First-principles data

We ran EAM (force field) on the (100) facet of CuAl2-type Ta<sub>2</sub>Ni (film 12.3 angstroms in thickness) and found that its surface energy is 2.49 J/m2. When the (110) surface of La4AgIn in P4/mmm (11.1 Å film) is calculated with r2SCAN, the mean distance to the nearest neighbour is 3.271 Å, the distance between the film's outermost nuclei is 8.824 Å and the shortest distance between two atoms is 3.185 Å. When Se<sub>P</sub> in LaNiP in P6<sub>3</sub>/mmc (substitution level 1/12) is calculated with HSE06, the substitution energy is -0.20 eV. We ran r2SCAN on Cl substituting for Te in Cu2CdSnSe2Te2 in Fmm2 (1 in 8) and found that its substitution energy is -0.46 eV. When V<sub>Sr</sub><sup>×</sup> in SrRhGa<sub>6</sub> in P4/mmm (relative to the pure elements, supercell of 32 atoms) is calculated with HSE06 (remark: doubtful: it includes the strain energy of another functional's geometry), the formation energy is 3.18 eV. When the (001) surface of Co2Ag2Cu in C2/m (16.6 Å film) is calculated with HSE12s, the density of states within about 0.2 eV of the Fermi level is 0.262 states/eV per atom, the spin polarisation near the Fermi level is -11.31 % and the largest spin moment on one atom is 2.388 μB. When Ru<sub>Al</sub><sup>×</sup> in RuRhAlSi in F-43m (relative to the pure elements, supercell of 32 atoms) is calculated with vdW-DF-cx (remark: doubtful: it includes the strain energy of another functional's geometry), the formation energy is 3.37 eV. When the (010) facet of Ag<sub>2</sub>TeS<sub>2</sub>Se in Cmc2<sub>1</sub> (film 8.4 angstroms in thickness) is calculated with HISS, the computed smallest direct gap is 2.699 eV. When the (010) facet of InGa<sub>3</sub>AlP<sub>5</sub> in Cm (film 5.9 angstroms in thickness) is calculated with PBEsol, the surface energy is 0.90 J/m2. We ran WC on the (010) facet of ZnAl<sub>3</sub> in C2/m (film 8.4 angstroms in thickness) (remark: doubtful: it includes the strain energy of another functional's geometry) and found that its surface energy is 1.02 J/m2. When the (010) surface of Ga2PSb in Cm (10.2 Å film) is calculated with r2SCAN, the ionization energy is 5.09 eV. We ran HSEsol on a nanosheet of NbPtS<sub>2</sub>Se<sub>2</sub> in Pm (3L) and found that its computed band gap is 0.00 eV. We ran MVS on the (11-20) facet of AlSiCN in P3m1 (film 10.8 angstroms in thickness) and found that its ionization energy is 5.55 eV. When V<sub>2</sub>Fe<sub>4</sub>Ni<sub>5</sub>Pt in I4mm is calculated with PBEsol, the density of states within about 0.4 eV of the Fermi level is 0.885 states/eV per atom, the spin polarisation near the Fermi level is -14.82 %, the largest spin moment on one atom is 2.538 μB and the energy of mixing from VFe2Pt3 and VFe2Ni3 in the P4/mmm structure is -6.506 meV/atom. We ran PBEsol on As substituting for Te (site 2 of 4) in Cd5ZnSe2Te4 in P3m1 (1 in 16) (remark: doubtful) and found that its net spin moment of the cell is 0.370 μB and its largest spin moment on one atom is 0.065 μB. We ran r2SCAN+SOC on La<sub>i</sub><sup>×</sup> in La<sub>2</sub>Ta<sub>2</sub>O<sub>5</sub>Se<sub>2</sub> in I4/mmm (33-atom supercell) (remark: doubtful: the average over energy may be far from the value at the Fermi level itself, and can even change the other way) and found that its density of states within about 0.4 eV of the Fermi level is 0.358 states/eV per atom. When Ag<sub>Fe</sub> in ferrous pyrophosphate in C2/m (substitution level 1/6) is calculated with PBEsol+DMFT, the largest lasting moment of a d shell in the paramagnet is 3.865 μB and the largest instantaneous moment of a d shell is 3.882 μB. We ran r2SCAN on F<sub>O</sub> (site 2 of 4) in Sc<sub>2</sub>ZnO<sub>4</sub> in R3m (substitution level 1/16) and found that its lattice constant a is 6.239 Å, its lattice constant c is 14.95 Å, its mean distance from the doped site to its 4 nearest neighbours is 2.231 Å and its change in volume per atom is 1.264 %. When a (001) thin film of RhNbO<sub>4</sub> (thickness: approx. 13 Å, indexing: ordered cell, substitution: S for outermost O) is calculated with PBEsol, the electron affinity is 5.63 eV. When a neutral Te vacancy in Ba2AgCuTe2F2 in P-4m2 (32-atom cell, from the pure elements) is calculated with SevenNet-l3i5 (machine-learned potential), the formation energy is 1.59 eV. When the (010) surface of La6Ag5Al in Cmmm (8.0 Å film) is calculated with HSE06, the density of states within about 0.2 eV of the Fermi level is 0.760 states/eV per atom. When B substituting for Ga (site 2 of 2) in hexagonal Ga2S3 in P61 (1 in 12) is calculated with PET-OMat-S+D3(BJ) (machine-learned potential), the substitution energy is 1.05 eV. We ran HSE06 on the (010) facet of GaAl<sub>4</sub>PAs<sub>4</sub> in Imm2 (film 10.0 angstroms in thickness) and found that its computed smallest direct gap is 2.074 eV. We ran vdW-DF-cx on Se substituting for B in W2FeB2 in P4/mbm (1 in 12) and found that its density of states within about 0.4 eV of the Fermi level is 0.583 states/eV per atom, its spin polarisation near the Fermi level is -25.19 %, its net spin moment of the cell is 8.746 μB and its largest spin moment on one atom is 1.630 μB. When Cs<sub>K</sub> (next to 4 Ag, 4 As, 4 K and 3 Na) in K<sub>3</sub>NaAg<sub>2</sub>As<sub>2</sub> in Pm (substitution level 1/12) is calculated with SOGGA, the computed widest gap near the Fermi level is 0.863 eV and the computed gap between filled and empty levels is 0.863 eV. We ran HSE06 on the (010) surface of LiAlSe2 in Pna21 (12.4 Å film) and found that its computed smallest direct gap is 3.994 eV. Measurements on bulk LiAlSe2 (Pna21) find a band gap of 3.6 eV (powder, optical band gap). When La4PS3 in I4/mmm is calculated with PBEsol, the elastic constant C33 is 211.5 GPa, the elastic constant C44 is 27.42 GPa, the highest zone-centre vibration of the computed cell is 264.1 cm⁻¹, the Poisson's ratio (Hill average) is 0.274, the longitudinal speed of sound in a polycrystal is 5.130 km/s and the transverse speed of sound in a polycrystal is 2.863 km/s. We ran r2SCAN on Fe<sub>Co</sub> (next to 6 Co, 2 Pd and 4 Pt) in Co<sub>5</sub>Pt<sub>2</sub>Pd in I4/mmm (substitution level 1/20) and found that its density of states within about 0.4 eV of the Fermi level is 0.810 states/eV per atom, its spin polarisation near the Fermi level is -67.95 % and its largest spin moment on one atom is 3.298 μB. We ran SevenNet-0 (machine-learned potential) on the (100) facet of Fe<sub>3</sub>Pt<sub>4</sub>Ni<sub>2</sub> in C2/m (film 7.8 angstroms in thickness) and found that its surface energy is 1.73 J/m2. We ran HSE12s+SOC on the (11-20) facet of InAl<sub>4</sub>N<sub>2</sub>P<sub>3</sub> in R3m (film 5.5 angstroms in thickness) and found that its computed smallest direct gap is 1.471 eV. When Ca2FeSbO6 in P21/c is calculated with PBEsol+DMFT (remark: not the ground state), the largest lasting moment of a d shell in the paramagnet is 4.699 μB and the largest instantaneous moment of a d shell is 4.728 μB. We ran DD-r2SCANH on Si<sub>B</sub> (site 2 of 2) in beta-NiB<sub>4</sub>O<sub>7</sub> (substitution level 1/16) (remark: doubtful) and found that its computed widest gap near the Fermi level is 1.184 eV.